Sc4CoNi3 (P4/mmm), (110) surface, 11.0 Å film by WC -> calculated band gap 0.00 eV
Ga4AlP4As (I-4m2), (1 0 0) face, film 5.8 angstroms in thickness by HSE12 -> calculated band gap 1.17 eV
Zr2TiN (Immm), (0 1 0) face, film 4.1 angstroms in thickness by DFT-r2SCAN -> calculated band gap 0.00 eV
Hf2CSe (R3m), (11-20) face, film 8.4 angstroms in thickness by HSE03 -> calculated band gap 0.00 eV
Co4AgAl5 (P4/mmm), (110) surface, 4.0 Å film by DFT-HSE06 -> calculated band gap 0.00 eV
Sc2Au4ZnGa (R-3m), (10-10) face, film 5.3 angstroms in thickness by DFT-HSE06 -> calculated band gap 0.00 eV
Al2SiO5 (Cmcm) by DFT-HSE06 -> calculated band gap 7.71 eV [expt.: Al2SiO5 (Pnma): band gap 9.1 eV (single crystal, XPS valence edge plus core-level electron energy loss onset)]
Sr2In2Al (C2/m), (1 0 0) face, film 10.4 angstroms in thickness by r2SCAN+rVV10 -> calculated band gap 0.00 eV
RuCuAl2 (Fm-3m), (1 1 0) face, film 4.2 angstroms in thickness by DFT-PBEsol -> calculated band gap 0.00 eV
Li2AgVS3Se (Cm) by DFT-r2SCAN -> calculated band gap 1.48 eV
BaAgSn (P4/nmm) by DFT-HSE06 -> calculated band gap 0.00 eV
ordered Ta0.5Nb0.5C (I4_1/amd), (1 0 1) face, film 4.0 angstroms in thickness by DFT-HSE06 -> calculated band gap 0.00 eV
TaRuSi (P2_1/m), (0 1 0) face, film 5.6 angstroms in thickness by HISS+SOC -> calculated band gap 0.00 eV [expt.: bulk TaRuSi (Ima2): band gap 0 eV (a metal, no gap)]
ErSCl (Pmmn) by HSE03 -> calculated band gap 3.39 eV
La3Pd6Zn2Al (P-3m1) by DFT-r2SCAN -> calculated band gap 0.00 eV
K3InBr4 (I4/mmm), (1 0 0) face, film 6.5 angstroms in thickness by HSE03 -> calculated band gap 3.72 eV